Simulation summary

At the LDA level, tetragonal ordered Mg0.5Zn0.5O (P-4m2) (strained +5.4% in shear between [100] and [001]) shows a lowest optical phonon at the zone centre (negative if imaginary) of 186.0 cm⁻¹, a mean electronic relative permittivity of 3.725 and a long-wavelength refractive index (mean over directions) of 1.930.

At the LDA (VWN) level, cubic thallium lead iodide (Pm-3m) shows a hole mass (harmonic mean over directions) of 0.097 m_e.

According to vdW-DF, Zn2HgS2Se (P3m1) has a volume of 25.0 Å³ per atom.

At the PBE level, hexagonal magnesium silicon nitride (P-6m2) shows a volume of 10.1 Å³ per atom.

According to PBE, rhombohedral B4N5Sc (R3m) (same cell size and shape as AlB4N5) has a hole mass (harmonic mean over directions) of 1.939 m_e.

According to CHGNet 0.3.0 (machine-learned potential), monoclinic Al2GaN3 (Cm) ((001)-plane biaxial strain: +1.2%) has a volume of 11.1 Å³ per atom.

According to PBEsol, orthorhombic B4N3Sb (Pmm2) has a volume of 8.4 Å³ per atom.

At the GW (G₀W₀@PBE) level, cubic zirconium orthosilicate (F-43m) (under 1.5 GPa pressure) shows a theoretical band gap of 7.03 eV. Measurements on ZrSiO4 (amorphous) at ambient pressure find a band gap of 6.0 eV.

At the rev-vdW-DF2 level, hexagonal boron nitride (P-6m2) shows a lattice constant a of 2.511 Å, a lattice constant c of 6.478 Å, a density of 2.331 g/cm³, a mean distance to the nearest neighbour of 1.449 Å, a shortest distance from B to its first shell of neighbours of 1.449 Å and a longest distance from B to its first shell of neighbours of 1.449 Å. In the lab, BN (P-6m2) shows a = 2.504, c = 6.674 Å (α-BN, graphite type). In the lab, BN (zincblende, F-43m) shows a density of 3.49 g/cm³ (ceramic, sintered compact).

According to LAK, hexagonal Pt2Si3 (P63/mmc) ((0001)-plane biaxial strain: -0.8%) has a theoretical band gap of 0.00 eV.

According to PET-MAD-S 1.6 (machine-learned potential), cubic ordered Mg0.75Zn0.25O (Pm-3m) ((001)-plane biaxial strain: +0.8%) has a volume of 9.5 Å³ per atom.

According to PET-OMat-S (machine-learned potential), trigonal As5Ga6P (P3m1) has a lowest optical phonon at the zone centre (negative if imaginary) of 38.35 cm⁻¹.

At the WC level, tetragonal potassium hexafluorobismuthate (P42/mcm) (under 4 GPa pressure) shows a volume of 15.7 Å³ per atom. In the lab, KBiF6 (P-4c2) at ambient pressure shows a volume of 17.33 Å³/atom (diffraction).

According to PBEsol, InGa2N3 (Cm) (-2% biaxial strain in the (001) plane) has a longest distance from In to its first shell of neighbours of 2.132 Å and a strain normal to the (001) plane of 1.721 %.

At the AM05 level, LuYO3 (P3m1) (-0.5% uniaxial strain along [11-20]) shows a volume of 12.7 Å³ per atom.

At the rev-vdW-DF2 level, orthorhombic ordered SnS0.75Se0.25 (Imm2) (-3% strain applied along the [100] axis) shows a longest distance from S to its first shell of neighbours of 2.925 Å and a mean transverse strain of 0.905 %.

At the r2SCAN level, orthorhombic O10TaTi5 (Amm2) shows a volume of 11.7 Å³ per atom.

At the PBEsol level, SrMg2Al (P4/mmm) shows a volume of 26.4 Å³ per atom.

At the PBE level, a 2D sheet of PtS2Se4Sn2 (+0.8% in-plane biaxial strain) shows an electron affinity of 4.91 eV.

According to GFN1-xTB (tight binding), trigonal ordered Sn0.25Si0.75 (P-3m1) ((10-10)-plane biaxial strain: -0.5%) (remark: without LO-TO splitting) has a top optical phonon of 462 cm⁻¹.

At the PBE level, rhombohedral magnesium germanium nitride (R-3m) ((0001)-plane biaxial strain: +2%) shows a mean electronic relative permittivity of 6.426, a long-wavelength refractive index (mean over directions) of 2.535 and a birefringence (extraordinary less ordinary index) of -0.243.

At the r²SCAN+D3(BJ) level, rhombohedral ordered GaAs0.4Sb0.6 (R3m) (+1.5% strain applied along the [0001] axis) shows a volume of 26.3 Å³ per atom.

At the PBEsol level, a sheet of Pb2SSe (remark: doubtful) shows an ionization potential of 4.32 eV.

At the GFN1-xTB (tight binding) level, rutile titania (P42/mnm) ((001)-plane biaxial strain: -0.75%) shows an energy relative to the unstrained cell of 0.833 meV/atom and a mean in-plane stress, positive in tension of -1.916 GPa.

At the PBE level, L10 FePd (P4/mmm) (remark: without LO-TO splitting) shows a top optical phonon of 234 cm⁻¹.

At the PBE level, C11b niobium disilicide (I4/mmm) ((001) plane strained biaxially by +1%, remaining dimensions unchanged) (remark: without LO-TO splitting) shows a top optical phonon of 330 cm⁻¹.

According to CHGNet 0.3.0 (machine-learned potential), alpha-cristobalite-like carbon dioxide has a shear modulus (Hill average) of 96.56 GPa, a Young's modulus (Hill average) of 219.0 GPa, an elastic constant C11 of 245.7 GPa, an elastic constant C12 of 63.17 GPa, an elastic constant C13 of 36.53 GPa and an elastic constant C33 of 160.3 GPa. Experiment gives CO2 (solid, Pa-3) a Young's modulus of 13.12 GPa (80 K).

At the AM05 level, rhombohedral ordered Cd0.5Zn0.5Se (R3m) shows a volume of 25.9 Å³ per atom.

At the AM05 level, trigonal Re7Ta3 (P3m1) (remark: doubtful: it includes the strain energy of another functional's geometry) shows an energy of formation of 0.15 eV per atom.

According to PBE, orthorhombic Fe3Sn6Sr (Cmcm) has a largest spin moment on one atom of 1.700 μB.

According to PBE+D4, monoclinic F8InK4Li (C2/m) (remark: doubtful) has a hole mass (harmonic mean over directions) of 5.939 m_e.

According to PBEsol, tetragonal bismuth chromite (P4mm) (under 6 GPa pressure) has a largest spin moment on one atom of 2.650 μB. Experimentally, BiCrO3 (C2/c) at ambient pressure has an ordered moment of 2.55 μB (for Cr, by neutron diffraction).